r²SCAN+D3(BJ) predicts that Sb2Se3 (antimony(III) selenide) [No. 164] has a bulk elastic modulus of 34 GPa. Experimentally, Sb2Se3 (Pnma) has a bulk modulus of 30 GPa (powder, pressure-volume equation of state). r²SCAN predicts that FeCo2Al3 [I4/mmm] has a bulk elastic modulus of 199 GPa. PBEsol gives ZnAg2SiTe3S [No. 1] a bulk elastic modulus of 54 GPa. PET-OMat-S (machine-learned potential) predicts that Sc2HfNiCu2Al3 [No. 38] has a bulk elastic modulus of 107 GPa. PBEsol predicts that BaMg2Au3 [No. 123] has a bulk elastic modulus of 66 GPa. PET-MAD-S 1.6 (machine-learned potential) gives Zr5Bi4 [No. 193] a bulk elastic modulus of 93 GPa. rev-vdW-DF2 gives rock-salt InN [Fm-3m] a bulk elastic modulus of 160 GPa. Measurements on it find a bulk modulus of 170 GPa (rocksalt). MACE-MPA-0 (machine-learned potential) predicts that TiBi2AlO6 [R3] has a bulk elastic modulus of 114 GPa. PBEsol predicts that Nb4Ag3 [No. 191] (at the lattice parameters of Nb4Cu3) has a bulk elastic modulus of 328 GPa. r²SCAN gives CaAu4Bi4 [No. 87] a bulk elastic modulus of 47 GPa. PBEsol gives fluorite-type lanthanum dihydride a bulk elastic modulus of 67 GPa. Experimentally, LaH2 (Fm-3m) has a bulk modulus of 66.7 GPa (at room temperature, by high-pressure x-ray diffraction). PBEsol gives Mn3Si [P63/mmc] (remark: not the ground state) a bulk elastic modulus of 196 GPa. PET-OMat-S (machine-learned potential) predicts that HgPbSe [P4/nmm] has a bulk elastic modulus of 17 GPa. PBEsol predicts that Pd5Cu3 [No. 123] (at the lattice parameters of Au5Cu3) has a bulk elastic modulus of 103 GPa. r²SCAN gives Mn3Ga [No. 25] a bulk elastic modulus of 79 GPa. PBEsol gives cubic niobium(IV) carbide a bulk elastic modulus of 322 GPa. Experimentally, it has a bulk modulus of 307 GPa (initial value from lattice parameter compression, shock-based marker pressure scale, high-pressure X-ray diffraction). r²SCAN+D3(BJ) gives SnTeSe4 [No. 12] a bulk elastic modulus of 31 GPa. r²SCAN predicts that Ca2CdPt4Ge3 [P-4m2] has a bulk elastic modulus of 110 GPa. PET-OMat-S (machine-learned potential) predicts that Pd2Cd [C2/m] has a bulk elastic modulus of 124 GPa. PBEsol gives Sr3RhC3P2N [Pm] a bulk elastic modulus of 31 GPa. PBEsol gives CdHg5S2Te4 [No. 156] a bulk elastic modulus of 45 GPa. MACE-MPA-0 (machine-learned potential) predicts that Ce2TiO6 [No. 164] has a bulk elastic modulus of 191 GPa. PET-MAD-S 1.6 (machine-learned potential) predicts that Na2ZrF6 (disodium hexafluorozirconate) [No. 162] has a bulk elastic modulus of 48 GPa. r²SCAN gives RaSrSTe [R3m] (on the lattice of BaSrSTe) a bulk elastic modulus of 45 GPa. HSE06 predicts that NiCu2Al4 [No. 65] (at the lattice parameters of IrCu2Al4) has a bulk elastic modulus of 102 GPa. PET-MAD-S 1.6+D3(BJ) (machine-learned potential) predicts that C4H4BI3N2 [No. 2] has a bulk elastic modulus of 10 GPa. r²SCAN gives ordered In0.5Al0.5P0.5As0.5 [No. 156] a bulk elastic modulus of 72 GPa. PET-OMat-S (machine-learned potential) gives ZrVCu2Ga4 [No. 99] a bulk elastic modulus of 98 GPa. PBEsol gives BeCd3SeTe3 [No. 38] a bulk elastic modulus of 47 GPa. SevenNet-0 (machine-learned potential) gives Sr6SnO8 [No. 225] a bulk elastic modulus of 85 GPa. PET-OMat-S (machine-learned potential) gives MgHg2S3 [No. 9] a bulk elastic modulus of 51 GPa. PBEsol predicts that IrSn8 [P-62m] has a bulk elastic modulus of 58 GPa.